formula, symmetry, system, functional, result, observed
Rh2AlIn, Fm-3m, 1 + 1 superlattice, RPA@r2SCAN, E_f -0.71 eV/atom, -
CeIrSi (cerium iridium silicide), I4_1md, -, PBEsol, atomic volume 19.7 Å3/atom, CeIrSi (P213): volume = 20.75 Å³/atom (diffraction)
Tm2PdPtSb2 (thulium palladium platinum antimonide), P-4m2, "(1,1) superlattice", PBEsol, atomic volume 23.1 Å3/atom, -
RbCsC2N2, Pm, "(1,1) superlattice", DD-PBE0, median optical transition energy 15.02 eV, -